DFT results

AM05 gives aluminum-site tantalum (site 2 of 3) in Al6Fe (space group #63) (on 1 of 24 sublattice sites) (remark: doubtful: it includes the strain energy of another functional's geometry) a substitution energy E_sub of 0.03 eV.
DFT (PBEsol) predicts that Cd substituting for Al (site 3 of 3) in Ca2Ag4Al5 (space group Fmmm) (1 in 15) has an electronic density of states near the Fermi level (within about 0.4 eV) of 0.318 states/eV per atom.
DFT (LDA) predicts that GaAl5FeY2 (space group #107) (remark: doubtful) has a spin polarisation near the Fermi level of -13.87 %, a largest on-site spin moment of 0.480 μ_B and a M_orb for the most magnetic atomic species of 0.031 μ_B.
DFT (r2SCAN) predicts that ZnRbI3 (space group #12) has a lattice constant a of 13.41 Å, a unit-cell parameter b of 10.79 Å and a unit-cell edge length c of 5.931 Å.
HSE12s+SOC gives a sheet of TaMoSe4 (space group Cm) (2 layers) a computed electronic band gap of 0.18 eV.
r2SCAN+D3(BJ) gives a neutral Rb interstitial in Rb2PdH6 (space group Fm-3m) (36-atom cell, from the pure elements) a defect formation energy of 0.37 eV.
HLE17 gives GdSi (space group #62) a total magnetic moment per atom of 3.74 Bohr magnetons per atom. In the lab, it shows a saturation moment per atom of 3.65 μB (single crystal, in a saturating field, 4.2 K, pulsed-field magnetization up to 40 T).
DFT (r2SCAN) predicts that a neutral missing tin atom (site 2 of 3) in SnNiAuIn (space group #156) (calculated in a cell of 36 atoms) has an electronic density of states near the Fermi level (within about 0.4 eV) of 0.420 states/eV per atom.
vdW-DF2 predicts that boron-site aluminum in Pt3B (space group #17) (on 1 of 8 sublattice sites) has an electronic density of states near the Fermi level (within about 0.4 eV) of 0.486 states/eV per atom.
hybrid DFT (HSE06) predicts that a neutral missing oxygen atom (site 2 of 4) in Sn2CaBaO6 (space group #31) (40-atom supercell, elemental reference states) has a defect formation energy of 4.48 eV.
DFT (r2SCAN) predicts that silver-site cadmium in tetragonal InAgS2 (on 1 of 8 sublattice sites) has a substitution energy E_sub of -0.01 eV.
MACE-MPA-0 (machine-learned potential) predicts that Ir6NbTi5 (space group #71) has a bulk modulus K of 240 GPa.
hybrid DFT (HSE06) gives the (001) surface of AgCu2Al (space group Pmmn) (14.0 Å film) (remark: doubtful: it includes the strain energy of another functional's geometry) a surface energy of 0.99 J m⁻².
DFT (PBEsol) predicts that Al4PtRh3 (space group #123) has an elastic constant C33 of 249.7 GPa, an elastic constant C44 of 109.4 GPa, a ν_VRH of 0.328, a longitudinal acoustic velocity (polycrystalline average) of 5.797 km/s, a polycrystalline shear wave velocity of 2.931 km/s and a Debye temperature from elastic constants of 411.3 K.
r2SCAN+D3(BJ) gives PtSn3S8 (space group #164) a hole conductivity effective mass (directional harmonic mean) of 0.636 m0 and a mixing enthalpy with respect to P-3m1 SnS2 and P-3m1 PtS2 of -13.65 meV per atom.
r2SCAN0 predicts that Al3Ga5As4Sb4 (space group #8) has a computed largest energy gap near the Fermi level of 1.696 eV and a computed occupied-unoccupied gap of 1.696 eV.
vdW-DF2 predicts that ZrP2O6F2 (space group #164) (remark: doubtful: it relaxed to a cell whose proportions differ from the given one's by over 8%) has an average electron effective mass of 1.05 m0.
r2SCAN+SOC predicts that Mg substituting for Ti (site 2 of 2) in D024 TiPd3 (space group P63/mmc) (1 in 12) (remark: doubtful: it includes the strain energy of another functional's geometry) has a substitution energy E_sub of -0.19 eV.
hybrid DFT (HSE06) gives a neutral missing indium atom in InRbP (space group #12) (36-atom supercell, elemental reference states) (remark: doubtful: it includes the strain energy of another functional's geometry) a defect formation energy of 2.92 eV.
r2SCAN+SOC predicts that the (100) face of Ir2Nb2Mg (space group #127) (t_film = 11.5 Å) has a WF of 4.14 eV.
DFT (r2SCAN) predicts that LiH2OCl (space group #51) has a computed largest energy gap near the Fermi level of 6.072 eV and a computed occupied-unoccupied gap of 6.072 eV.
DFT (r2SCAN) gives a neutral Sn-on-Cu antisite in PdCuSn2 (space group P-3m1) (36-atom cell, from the pure elements) a defect formation energy of 1.16 eV.
DFT (r2SCAN) predicts that Hf5C4N (space group C2/m) has an electronic density of states near the Fermi level (within about 0.4 eV) of 0.145 states/eV per atom.
hybrid DFT (HSE06) gives arsenic-site germanium in LiSeAsS (space group #8) (on 1 of 8 sublattice sites) a computed occupied-unoccupied gap of 0.000 eV.
PET-OMat-S (machine-learned potential) gives the (110) face of ordered Ba0.5Sr1.5Cu (space group #12) (t_film = 4.2 Å) a surface energy of 0.42 J m⁻².
optB88-vdW gives the (0001) surface of Ni3In (space group P63/mmc) (8.3 Å film) an electronic density of states near the Fermi level (within about 0.2 eV) of 1.187 states/eV per atom, a spin polarisation near the Fermi level of -58.95 % and a largest on-site spin moment of 0.302 μ_B.
DFT (PBEsol) predicts that the (11-20) face of WTaTi (space group #156) (t_film = 9.0 Å) has a WF of 4.74 eV.
hybrid DFT (HSE06) predicts that the (100) surface of LaY2Sc2 (space group P4/mbm) (9.1 Å film) has an electronic density of states near the Fermi level (within about 0.2 eV) of 1.114 states/eV per atom.
r2SCAN+D3(BJ) predicts that tantalum-site hafnium in 2H-TaS2 (space group #194) (doped with 4.17% hafnium) (remark: doubtful: the cells may differ in a second way, such as a distortion that only some of them made, so their differences needn't come from the stated change) has an electronic density of states near the Fermi level (within about 0.4 eV) of 0.553 states/eV per atom.
DFT (r2SCAN) predicts that the (311) face of Te (space group #221) (t_film = 10.5 Å) has an electronic density of states near the Fermi level (within about 0.2 eV) of 0.437 states/eV per atom.
DFT (PBEsol) gives the (100) face of Zn2MgSe3 (space group #119) (t_film = 8.1 Å) an electron affinity χ of 3.80 eV.
r2SCAN+rVV10 gives aluminum-site germanium in AlV2ScO6 (space group #146) (on 1 of 4 sublattice sites) a spin polarisation near the Fermi level of 100 %, a total spin moment per cell of 17 μ_B and a largest on-site spin moment of 1.790 μ_B.